DFT results

1. cubic PbTiO3 in Pm-3m: SevenNet-l3i5 (machine-learned potential) formation energy -2.3 eV/atom [expt.: PbTiO3 (distorted CaTiO3 type, P4mm): formation enthalpy -286.5 kcal/mol (298 K)]
2. lithium scandium oxide in P$\bar{6}$m2, no. 187: MACE-MPA-0 (machine-learned potential) bulk elastic modulus 110 GPa
3. ordered Mg$_{0.25}$Zn$_{0.75}$O in Pm, no. 6, +0.75% [001]/[100] shear strain: DFT-LDA calculated minimum direct band gap 1.270 eV [expt.: Mg0.25Zn0.75O (alloy, P63mc): band gap 3.83 eV (film, optical absorption)]
4. rhombohedral molybdenum(IV) sulfide, under biaxial strain of +1% in the (0001) plane, other dimensions fixed: PBE+D3(BJ) minimum optical phonon frequency ω$_{min}$ at the Γ point (imaginary modes negative) 283.1 cm⁻¹, average electronic part of the relative permittivity 13.14, mean long-wavelength refractive index 3.625 [expt.: unstrained MoS2 (3-layer polytype, R3m): refractive index 4.12 (at 1520 nm, in the basal plane, s-SNOM imaging of waveguide modes); unstrained MoS2 (P63/mmc): electronic permittivity 6.2 (single crystal, along c, oscillator fit to polarized infrared reflectance)]
5. ordered In$_{0.5}$Ga$_{0.5}$Te, nanosheet: SCAN (remark: doubtful) CBM depth below vacuum 4.0 eV
6. HfSiO4 in F-43m: HSE06@PBE calculated energy band gap 6.4 eV [expt.: HfSiO4 (amorphous): band gap 6.0 eV]
7. ScOH in Fddd, no. 70, in the InOH lattice: MACE-MPA-0 (machine-learned potential) bulk elastic modulus 60 GPa
8. Sn2GeSi in Pmm2, +1.5% biaxial strain in the (001) plane: GGA-PBEsol (remark: doubtful) density of states within about 0.2 eV of the Fermi energy 0.068 states/eV per atom
9. ZnPb$_2$S$_2$Te in I4mm, no. 107, at a pressure of 3 GPa: GGA-PBE density of states within about 0.2 eV of the Fermi energy 0.212 states/eV per atom
10. ordered Zn$_{0.5}$Hg$_{0.5}$Se$_{0.5}$Te$_{0.5}$ in P3m1, no. 156: GGA-PBEsol density ρ 6.928 g/cm^3, avg. NN distance r$_{NN}$ 2.544 Å, cell parameter a 4.304 Å, cell length c 7.059 Å, average distance from the Zn site to its 4 nearest neighbors 2.583 Å
11. ordered Hf$_{0.25}$Ti$_{0.75}$N in Cmmm, no. 65, +2.25% [100]/[010] shear strain: SCAN calculated energy band gap 0.0 eV
12. Cd5Zn3S7Se in P3m1: Stillinger-Weber (force field) (remark: without LO-TO splitting) ω$_{max}$(Γ) 443 cm⁻¹
13. Cd$_2$PCl, nanosheet, in-plane uniaxial ε = +2.4%, ⊥ shortest lattice translation: MS2 (remark: doubtful: the gap is so narrow that the bands may be crossed or inverted) calculated minimum direct band gap 0.070 eV
14. lanthanum yttriate in P3m1, no. 156, under uniaxial strain of +2.4% in the [1$\bar{1}$00] direction: HSE06@PBE calculated energy band gap 5.8 eV
15. FeCs$_2$Ge$_2$O$_6$ in C222$_1$, no. 20: r²SCAN largest on-site spin moment 3.580 μ_B
16. ZnScGaC$_2$ (zinc scandium gallium carbide) in P$\bar{4}$m2, no. 115: DFT-LDA volume per atom 13 Å3/atom